First-principles data

Al$_5$PAs$_4$ (space group I$\bar{4}$m2, #119) by GFN1-xTB (tight binding) → atomic volume 21.6 Å^3/atom
Ga$_4$AlPAs$_4$ (space group R3m, #160) by GFN1-xTB (tight binding) (remark: without LO-TO splitting) → highest-frequency Γ mode without LO–TO splitting 339 cm^-1
Co$_2$Pd$_2$SiGe (space group P3m1, #156) by GGA-PBEsol → near-Fermi-level density of states (DOS, window half-width ≈ 0.2 eV) 0.660 states/eV per atom
Si$_4$Ge$_3$Sn (space group P3m1, #156) by GGA-PBEsol → atomic volume 22.7 Å^3/atom
Mg$_3$Cd$_4$HgSe$_8$ (space group Pm, #6) by LDA → atomic volume 26.5 Å^3/atom
Ga$_2$AlSb$_3$ (space group P3m1, #156) by GGA-PBE → E$_f$ -0.16 eV per atom
GeSb2SeTe3 (space group R3m), -0.8% biaxial strain in the (0001) plane by rev-vdW-DF2 (remark: doubtful) → near-Fermi-level density of states (DOS, window half-width ≈ 0.2 eV) 0.242 states/eV per atom
Al$_2$Pd$_3$ (space group Fmmm, #69) by GGA-PBE (remark: doubtful: it relaxed to a cell whose proportions differ from the given one's by over 8%) → near-Fermi-level density of states (DOS, window half-width ≈ 0.4 eV) 0.343 states/eV per atom
HfSnSi2O8 (space group I-4m2), -0.5% uniaxial strain along [001] by HSE06@PBE → calculated lowest direct bandgap 4.795 eV
CdTaO$_3$ (space group Pm$\bar{3}$m, #221) by GGA-PBE → lowest optical-branch frequency at the BZ center (negative for an imaginary mode) 56.07 cm^-1
ScGaO$_3$ (space group Cm, #8), -2.4% biaxial strain in the (010) plane by r2SCAN+D3(BJ) → strain energy 14.21 meV per atom, ⟨σ$_∥$⟩ (tension positive) -8.650 GPa
Ge2Si3 (space group Imm2) by MACE-MPA-0 (machine-learned potential) → atomic volume 21.5 Å^3/atom
SiGe (space group P6$_3$/mmc, #194) by rVV10 (remark: doubtful: it includes the strain energy of another functional's geometry) → energy relative to the P63mc phase 385.4 meV per atom
Ruddlesden-Popper Sr$_2$HfO$_4$ (space group I4/mmm, #139) by CHGNet 0.3.0 (machine-learned potential) → atomic volume 15.5 Å^3/atom
InGaAlAs3 (space group Imm2) by GW (G0W0@PBE) → calculated lowest direct bandgap 0.970 eV
AlTaO$_4$ (space group C2/m, #12), -1% biaxial strain in the (001) plane by HSE06@PBE → calculated band-gap energy 6.03 eV
Nb$_4$VSe$_8$ (space group P6$_3$/mmc, #194) by HSE → largest local spin magnetic moment μ$_{spin}$ 1.944 μB
Al2PAs (space group R3m), -3% uniaxial strain along [0001] by PET-OMAD-S (machine-learned potential) → atomic volume 21.3 Å^3/atom
MgZn7O8 (space group R3m) by GGA-PBEsol (remark: doubtful: it includes the strain energy of another functional's geometry) → E$_f$ -1.63 eV per atom
TaW$_2$MoP$_4$ (space group Pmm2, #25) by GGA-PBE → longest center-to-vertex distance in the W coordination polyhedron 2.502 angstrom
Mg$_2$SSe (space group Cm, #8) by GGA-PBEsol → E$_f$ -1.31 eV per atom
Sn$_6$O (space group P$\bar{3}$1c, #163) by MACE-MPA-0 (machine-learned potential) → atomic volume 23.9 Å^3/atom
Ag2In3 (space group C2/m), at 0.5 GPa by optB86b-vdW → near-Fermi-level density of states (DOS, window half-width ≈ 0.2 eV) 0.346 states/eV per atom
Ge9C (space group Cm), +1.5% biaxial strain in the (010) plane by GGA-PBEsol → atomic volume 20.8 Å^3/atom
Ga3SeS2 (space group C2/m) by HSE06@PBE → calculated lowest direct bandgap 2.026 eV
PbSi$_3$C$_4$ (space group P3m1, #156) by PET-OMat-S+D3(BJ) (machine-learned potential) → C$_{44}$ 98.25 GPa
Tl$_2$CdTiTe$_4$ (space group I$\bar{4}$2m, #121) by GGA-PBE → density ρ 6.674 g/cm³, average nearest-neighbor distance 2.883 angstrom, lattice parameter along the a axis 8.791 angstrom, unit cell dimension c 6.950 angstrom, average Ti-site bond length (4 nearest neighbors) 2.645 angstrom
CuSiO$_3$ (space group Pmn2$_1$, #31), at 2 GPa by r2SCAN+D4 → atomic volume 11.3 Å^3/atom; vs experiment: CuSiO3 (R-3) at ambient pressure: volume 15.50 Å³/atom (diffraction)
Li$_8$GeO$_6$ (space group R$\bar{3}$, #148) by SevenNet-l3i5+D3(BJ) (machine-learned potential) → E$_f$ -2.00 eV per atom
fcc Pd by GGA-PBE → near-Fermi-level density of states (DOS, window half-width ≈ 0.2 eV) 2.248 states/eV per atom, Fermi-surface average of v$_F$ 2.746 10⁵ m/s, polycrystalline shear modulus in the Voigt-Reuss-Hill approximation 42.11 GPa, E$_{Hill}$ 116.6 GPa, C$_{11}$ 200.4 GPa, C$_{12}$ 152.9 GPa; vs experiment: shear modulus 48 GPa (polycrystal, 298 K), Young's modulus 113 GPa (291 K), C11 227.1 GPa (cubic, single crystal), C12 176 GPa (single crystal, 300 K)
cotunnite HfO$_2$, -2.25% biaxial strain in the (100) plane, other dimensions held by r²SCAN → average nearest-neighbor distance 2.099 angstrom, shortest O–X distance (X in the first shell) 2.072 angstrom, longest center-to-vertex distance in the O coordination polyhedron 2.268 angstrom
AgHF$_2$ (space group R$\bar{3}$m, #166) by PBEsol+D3(BJ) → electron effective mass 0.54 m_0